Simulation summary

Calculations on MnSnGe (manganese tin germanide) [No. 107] with rSCAN yield a net moment of 1.02 μB/atom.

Calculations on TiNbN2 (titanium niobium nitride) [No. 166] with MACE-MPA-0 (machine-learned potential) yield an energy of formation of -1.39 eV/atom.

As measured, Ag3PO4 (P-43n) has a formation enthalpy of -1005 kJ/mol (298 K). Calculations on Ag3PO4 [Pnma] with GGA-PBEsol yield an energy of formation of -1.06 eV/atom.

With GGA-PBEsol, we obtain for T′-phase La2CuO4 ([100]–[001] shear strain: +3.6%) (remark: doubtful) a shear stress of 1.723 GPa.

With PET-OMat-S+D3(BJ) (machine-learned potential), we obtain for Mg2SnZnSe4 (magnesium tin zinc selenide) [No. 12] an energy of formation of -0.82 eV/atom.

Calculations on MgAlInPbO6 [No. 146] with MACE-MPA-0 (machine-learned potential) yield a lowest optical phonon at the zone centre (negative if imaginary) of 144.7 cm⁻¹.

With GGA-PBEsol, we obtain for Ti2IrCo intermetallic [No. 166] a bulk modulus of 213 GPa.

In the lab, unstrained RhGa (Pm-3m) shows a volume of 13.55 Å³/atom (diffraction). With optPBE-vdW, we obtain for RhGa intermetallic [No. 198] ((001) in-plane biaxial strain of +2%) a volume of 14.9 Å³/atom.

With PET-OMat-S (machine-learned potential), we obtain for Cr3Pt13 intermetallic [No. 38] (remark: not the ground state) a lowest optical phonon at the zone centre (negative if imaginary) of 72.95 cm⁻¹.

Calculations on In2Al4N3P3 [No. 8] with r²SCAN yield an energy of formation of -0.68 eV/atom.

Experimentally, LaSb (NaCl type, Fm-3m) has a band gap of 0 eV (a metal, no gap). Calculations on LaSb [F-43m] with r²SCAN yield a theoretical band gap of 1.53 eV.

When In2S3 (β, I41/amd) is measured, the density is 4.61 g/cm³. With r2SCAN+D3(BJ), we obtain for In2S3 (indium sulfide) [No. 166] a lattice constant a of 3.800 Å, a lattice constant c of 26.86 Å, a density of 4.831 g/cm³ and a mean distance to the nearest neighbour of 2.572 Å.

Calculations on Cd5Hg2STe6 [No. 8] (under biaxial strain of +2.4% in the (001) plane, other dimensions fixed) with optPBE-vdW (remark: doubtful: the gap is so narrow that the bands may be crossed or inverted) yield a theoretical smallest direct gap of 0.044 eV.

Calculations on YAuTe2 (yttrium gold telluride) [No. 164] with B1WC yield a theoretical band gap of 0.69 eV.

Calculations on V4CdO10 (vanadium cadmium oxide) [No. 38] (uniaxial strain ∥ [001]: -0.75%) with HSE12 yield a net moment of 0.13 μB/atom.

Calculations on Sn2SeSO10 [No. 5] with DD-r2SCANH yield a theoretical band gap of 6.02 eV.

With GGA-PBEsol, we obtain for Fe4Ir intermetallic [No. 87] ((100) in-plane biaxial strain of -1.2%) (remark: doubtful) an energy relative to the unstrained cell of 3.634 meV/atom.

Calculations on Mg3Al2S5Se [No. 146] with r²SCAN yield a theoretical band gap of 3.37 eV.

Calculations on CoTaMo4 [Cmmm] with PET-OMat-S (machine-learned potential) yield a bulk modulus of 213 GPa.

With HSE06+D3(BJ), we obtain for orthorhombic CuGeO3 a largest spin moment on one atom of 0.752 μB.

With HSE06, we obtain for NaSeO4 [P-1] (on the lattice of NaSO4) a mean distance to the nearest neighbour of 1.688 Å and a mean distance from the Se site to its 3 nearest neighbours of 1.608 Å.

With HSE06, we obtain for Ga5Al3As8 [R3m] (R3m order with 12% unlike pairs) an energy of formation of -0.54 eV/atom.

Calculations on NaBiS2 (sodium bismuth sulfide) [No. 166] (in the AgBiS2 lattice) with GGA-PBEsol yield a mean distance to the nearest neighbour of 2.766 Å and a mean distance from the Na site to its 6 nearest neighbours of 2.761 Å.

With GGA-PBEsol, we obtain for CoNi2 [C2/m] (-3% uniaxial strain along [010], other dimensions held) a density of states within about 0.2 eV of the Fermi level of 1.031 states/eV per atom, a spin polarisation near the Fermi level of -70.44 %, a largest spin moment on one atom of 1.629 μB and a uniaxial stress, positive in tension of -10.76 GPa.